Computed values

compound	space group	case	observed	method	remark	result
(113) tetragonal Na7 O6 V1 surface	No. 134	-	-	r²SCAN	-	VBM depth below vacuum 3.1 eV
monoclinic As1 Sc3 Se6	No. 12	-	-	r²SCAN+rVV10	-	formation energy from the elements -1.5 eV/atom
hexagonal Ge1 Ni2 V1	No. 194	-	-	r²SCAN	-	crystal density 8.00 g/cc; signed distance to the hull of all other phases (positive above) 81 meV/atom; cohesive energy of the solid 4.72 eV/atom; electronic density of states at the Fermi level N(EF) 0.49 per eV per atom
triclinic Gd3 O12 Y5	No. 1	-	-	r²SCAN	not an altermagnet	degree of spin polarisation of a current flowing in the best direction 0.00 %; largest altermagnetic band splitting 0.00 eV; mean altermagnetic band splitting 0.000 eV
hexagonal Ga1 Hf1 Mn3 Nb1	No. 186	-	-	r²SCAN	-	magnetization M 0.0 Bohr magnetons per atom
diamond-cubic Ge	-	-	-	HSE	-	calculated E_gap 0.8 eV
monoclinic Au1 F7 Ru1	No. 14	-	-	HSE06+D3	-	mean atomic volume 15 Å^3/atom
YPt7Al4	I4/mmm	compare: mixture	-	RPBE against the same mixture relaxed again	-	E_RPBE(compound) − E_RPBE(competing-phase mixture) 42 meV/atom
monoclinic Cu3 Ni2 Pd4	No. 12	-	-	r²SCAN	-	magnetization M 0.3 Bohr magnetons per atom
hexagonal C1 Cr2 N1	No. 194	double counting: fixed, bands: r2scan, kelvin: 600	-	r²SCAN+DMFT at 600 K with a fixed double counting, paramagnetic	-	DMFT spectral gap in the paramagnetic state 0.0 eV; maximum persistent local magnetic moment along one axis in the paramagnetic state (DMFT) 0.73 Bohr magnetons; largest DMFT instantaneous on-site magnetic moment (z component) 2.05 Bohr magnetons
orthorhombic Se1 Si1	No. 17	-	-	r²SCAN+rVV10	-	crystal density 3.73 g/cc; signed distance to the hull of all other phases (positive above) 33 meV/atom; cohesive energy of the solid 4.10 eV/atom
MoF3	Cmcm	-	-	r²SCAN+U	-	energy lowering from the most stable collinear to a spiral spin structure 0.0 meV per magnetic atom; spin-spiral twist rate q 0 ° per nm; deviation from collinearity of the nearest mutually rotated spins in the spin spiral 0.00 deg
(10-11) hexagonal C1 Ge3 Mn5 surface	No. 193	-	-	r²SCAN	-	γ_surf 1.1 J/m²
monoclinic C2 Sr1	No. 12	-	-	HSE	-	calculated smallest direct band-gap energy Eg,dir 3.95 eV
Sr4FeCu2ZnGe4	P3m1	-	-	r²SCAN	-	mean atomic volume 24 Å^3/atom
monoclinic Ni1 Rh2 Sb3	No. 11	spin-restricted	-	r²SCAN+rVV10	-	formation energy from the elements -0.4 eV/atom
orthorhombic Mn1 Si1 Zr1	No. 62	-	-	r²SCAN	-	mean atomic volume 16 Å^3/atom
orthorhombic C2 Cr2 V1	No. 63	-	volume = 9.27 Å³/atom (diffraction)	r²SCAN	-	mean atomic volume 10 Å^3/atom
monoclinic O5 Sr2 W1	No. 14	-	O5 Sr2 W1 (Pna21): band gap = 4.0 eV (powder, UV-vis diffuse reflectance)	r²SCAN	-	calculated smallest direct band-gap energy Eg,dir 3.62 eV
cubic Cd4 Fe6 Te13	No. 217	-	-	r²SCAN	-	bulk modulus K 33 GPa
As2Se3	C2/m	-	As2Se3 (amorphous): bulk modulus = 14 GPa (adiabatic)	r²SCAN+D4	-	bulk modulus K 22 GPa
Ga8C	P-1	-	-	r²SCAN	-	magnetization M 0.0 Bohr magnetons per atom
hexagonal C1 Cr6 Ga3 N2	No. 182	-	-	PBEsol+DMFT at 600 K with a fixed double counting	-	magnetic-ion contribution to the states at the poorer edge of the DMFT gap (0 if there is no gap or a wide band sets it) 0.00 %
trigonal O6 Rh1 Sc1 Ti1	No. 149	-	-	r²SCAN+U	-	magnetization M 0.0 Bohr magnetons per atom
orthorhombic O5 P2	No. 31	-	O5 P2 (Pnma): volume = 11.69 Å³/atom (diffraction)	r²SCAN+rVV10	-	mean atomic volume 12 Å^3/atom
orthorhombic Mg4 O5 Sn1	No. 63	-	-	r²SCAN+rVV10	-	mean atomic volume 12 Å^3/atom
cubic Hf3 N3 Y1	No. 214	-	-	r²SCAN	-	mean atomic volume 14 Å^3/atom
tetragonal F1 Ni1	No. 131	-	-	r²SCAN+U	-	formation energy from the elements -1.1 eV/atom
monoclinic Cr1 Ni1 Si2	No. 4	-	-	r²SCAN	-	largest atomic magnetic moment 0.47 Bohr magnetons; magnitude of the spin polarisation of the Fermi-level density of states 0.00 %
trigonal Al3 Fe1 Ni2	No. 164	-	-	r²SCAN	-	crystal density 5.93 g/cc; signed distance to the hull of all other phases (positive above) 33 meV/atom; cohesive energy of the solid 4.64 eV/atom; electronic density of states at the Fermi level N(EF) 0.38 per eV per atom
SbAsS3	Pnma	(001) surface	-	r²SCAN+rVV10	-	γ_surf 0.2 J/m²
triclinic N5 Sc1 Zr3	No. 2	-	-	r²SCAN	-	mean atomic volume 13 Å^3/atom